DFT results

SrZnGa2S5 in P2_12_12_1, no. 19 by r2SCAN -> energy of formation -1.19 eV per atom
MgBeC in P63/mmc by r2SCAN+rVV10 -> volume 9.5 Å³ per atom
Zn7Fe22O40 in Cm, no. 8 by r2SCAN+U -> bulk modulus 179 GPa
MgMo2O4 in Fd-3m, no. 227 by r2SCAN -> volume 11.6 Å³ per atom
K2Fe2VO5(PO4) in C2/m, no. 12 by r2SCAN+U -> energy of formation -2.21 eV per atom
K2CuMn2(SH)S3 in Pmc21 by r2SCAN -> density 2.97 g/cm³, energy above competing phases 31 meV/atom, cohesive energy 3.61 eV/atom
Zr3MoN5 in P2_1/m, no. 11 by HSE06 -> energy of formation -1.38 eV per atom
defect chalcopyrite mercury selenogallate by r2SCAN+rVV10 -> volume 25.5 Å³ per atom
SmAlSF4 in C2/m, no. 12 by r2SCAN+rVV10 -> density 4.91 g/cm³, energy above competing phases 71 meV/atom
Ra2BiAlO6 in Fm-3m by r2SCAN -> energy of formation -2.33 eV per atom
TiCrSn4 in F222, no. 22, (100) slab by r2SCAN -> surface energy 0.93 J/m²
Sn2Sb2O6(C2O4) in C2/m, no. 12 by r2SCAN+U+rVV10 -> density 4.62 g/cm³
ZrV4As2 in P4_2/mnm, no. 136 by PBEsol -> energy of formation -0.53 eV per atom
MnF2 in P-6m2 by r2SCAN+U -> largest atomic moment 4.08 μB, magnetisation 0.00 T, lead of parallel spins over the best other order -24.9 meV per magnetic atom [observed: MnF2 (rutile, P42/mnm): ordered moment 5 μB (for Mn)]
NaAgSc2Se4 in R-3m, no. 166, (01-15) slab by r2SCAN -> surface energy 0.40 J/m²
Cs2Ba3Bi4 in P2_1/c, no. 14 by r2SCAN+rVV10 -> bulk modulus 23 GPa
tantalum(IV) oxide in P2_1/c, no. 14 by HSE06 -> calculated band gap 0.91 eV [observed: TaO2 (P42/mnm): band gap 0.3 eV (film, spectroscopic ellipsometry)]
Ta2MoO6 in P-31m, no. 162 by r2SCAN+U -> density 8.58 g/cm³, energy above competing phases 143 meV/atom
RuO(NO3)2 in C2/m, no. 12 by r2SCAN+rVV10 -> largest atomic moment 0.53 μB, magnetisation 0.00 T, lead of parallel spins over the best other order -54 meV per magnetic atom
TaRu in P2/m, no. 10 by the RPA on formation and cohesion (on r2SCAN's orbitals) -> formation energy by the RPA -0.38 eV per atom, cohesive energy by the RPA 7.71 eV per atom
Y3CuAs2O2 in Pnma by r2SCAN+rVV10 -> net moment 0.00 μB per atom
tungstia in P6mm, no. 183 by r2SCAN+U -> density 6.34 g/cm³, energy above competing phases 18 meV/atom [observed: WO3 (P21/c): density 7.16 g/cm³ (crystalline, approximate)]
carbon dioxide in P4_2/mnm, no. 136 by diffusion Monte Carlo on cohesion (with LDA's fixed nodes, against r2SCAN+rVV10) -> correction by diffusion Monte Carlo to the cohesive energy -0.11 eV per atom
CuBS2 in Pmc2_1, no. 26 by r2SCAN -> density 4.07 g/cm³, energy above competing phases 44 meV/atom, cohesive energy 4.40 eV/atom
PbHgO3 in R-3 by r2SCAN -> density 10.43 g/cm³, energy above competing phases 37 meV/atom, cohesive energy 3.06 eV/atom, states at Fermi level 0.05 per eV per atom
Ni2GaAlS5 in Pmc2_1, no. 26 by r2SCAN+rVV10 -> volume 17.9 Å³ per atom
Sc2Sn3N4 in R-3m by r2SCAN+rVV10 -> energy of formation -0.86 eV per atom
Hg3ZnTe4 in I-42m, no. 121, (001) slab by r2SCAN+rVV10 -> ionization potential 5.29 eV
Mg2NbN3 in Cmme, no. 67 by r2SCAN -> energy of formation -1.18 eV per atom
TiMo2S4 in C2/m, no. 12 by r2SCAN -> net moment 0.00 μB per atom
Ca3Ru in Cmcm, no. 63 by r2SCAN -> largest atomic moment 0.16 μB, magnetisation 0.00 T, size of the spin polarisation at Fermi level 0.00 %, lead of parallel spins over the best other order -37 meV per magnetic atom
Tl2BeSnTe4 in I-42m, no. 121, (110) slab, another cut by r2SCAN+rVV10 (remark: may be polar) -> surface energy 0.55 J/m²